Computed values

Formula	Space group	Case	Functional	Remark	Result	observed
ZrS3 (zirconium trisulfide)	-	two-dimensional (2D) nanosheet	DFT-PBEsol	-	electron affinity χ 4.9 eV	-
GaAlSb2	R3m	(11-20) surface, 8.8 Å film	PBE+D3(BJ)	-	γ_surf 0.7 J/m²	-
Cs5KCl6	C2/m	-	DFT (LDA)	-	harmonic mean of the directional hole effective masses 1.102 m₀; Voigt–Reuss–Hill shear modulus 14.16 GPa; E_Hill 35.77 GPa; maximum phonon frequency at Γ (simulation cell) 151.1 cm-1; mixing enthalpy with respect to Pm-3m KCl and Pm-3m CsCl 15.22 meV/atom; Poisson's ratio (Hill) 0.264	-
TaMoS2Se2	P-6m2	neutral selenium monovacancy (V_Se), relative to the pure elements, supercell of 24 atoms	PET-OMAD-S (machine-learned potential)	doubtful: it includes the strain energy of another functional's geometry	formation energy 3.3 eV	-
Li2PtF6 (lithium hexafluoroplatinate(IV))	P42/mnm	(001) face, 4.6 Å thin film	HSE06@PBE	-	electron affinity χ 3.7 eV	-
HfZrTi2N4	R-3m	-	DFT-PBE	-	atomic volume 11 Å3/atom	-
P2Se3	P21/c	-	PBE+D3(BJ)	-	average layer-to-layer distance 4.822 Å	-
(100) TiWO5 surface	Pmn21	3.8 Å thin film	DFT-PBEsol	-	ionization potential (IP) 6.9 eV	-
WMoSe3Te	Pmn21	-	PBE+D3(BJ)	-	lattice parameter along the a axis 3.332 Å; lattice constant b 5.767 Å; lattice constant c 13.07 Å; ρ_calc 8.518 g/cm3; average nearest-neighbour interatomic distance 2.563 Å; average layer-to-layer distance 6.537 Å	-
Cd4HgSe2Te3	Imm2	neutral selenium monovacancy (V_Se) (site 2 of 2), relative to the pure elements, supercell of 30 atoms	DFT-PBEsol	-	formation energy 2.5 eV	-
rock-salt hafnium mononitride	-	-	r2SCAN+D3(BJ)-ATM	-	atomic volume 12 Å3/atom	volume 11.53 Å³/atom (diffraction)
TaNb4VN6	P-6	-	MACE-MPA-0 (machine-learned potential)	-	elastic-constant Debye temperature T_D 467.9 K	-
Zn2SeTe	R3m	-	PW91	doubtful: it includes the strain energy of another functional's geometry	E_f -0.6 eV/atom	-
Co2NiSi6	I4/mmm	(100) surface, 5.7 Å film	DFT (r2SCAN)	-	work function Φ 5.0 eV	-
Mn2GaAl	Pmmm	-	DFT-PBE	-	K_0 131 GPa	-
(010) Nb2AsP surface	Imm2	8.5 Å thin film	PET-MAD-S 1.6 (machine-learned potential)	-	γ_surf 2.6 J/m²	-
ZnTiSb2	R3m	-	PBE+D3(BJ)	-	atomic volume 24 Å3/atom	-
MoSi3C4	P3m1	neutral carbon monovacancy (V_C) (site 3 of 4), relative to the pure elements, supercell of 32 atoms	DFT (r2SCAN)	-	formation energy 2.0 eV	-
Nb3Al8	C2/m	-	PET-OMat-S (machine-learned potential)	-	atomic volume 16 Å3/atom	-
Mo3CrN4	P-6m2	-	DFT-PBEsol	-	DOS within ~0.4 eV of E_F 0.537 states/eV per atom	-
MgO (magnesia)	-	(001) face, 10.5 Å thin film	PW91	-	γ_surf 0.9 J/m²	surface energy 1.2 J/m² ((001) face, extrapolated to 0 K, cleavage or contact angle)
4H-cadmium(II) iodide	P63mc	two-dimensional (2D) nanosheet, number of layers: 3	HSE06@PBE	-	calculated E_g^dir 3.278 eV	CdI2 (P63mc): smallest direct gap 3.8 eV (at an unstated temperature, by optical reflectivity, on a single crystal)
(001) β-iron monoboride surface	-	4.0 Å thin film	DFT-PBE	-	net magnetic moment μ 1.0 μB per atom	-
Ga2AlN3	P3m1	phosphorus at the nitrogen position (P_N) (site 1 of 6), 1 out of 24	DFT-PBE	-	calculated largest eigenvalue gap in the neighborhood of the Fermi level 1.640 eV; calculated occupied-unoccupied gap 1.640 eV	Ga2AlN3 (alloy, P63mc): band gap 4.09 eV (film, photoluminescence peak)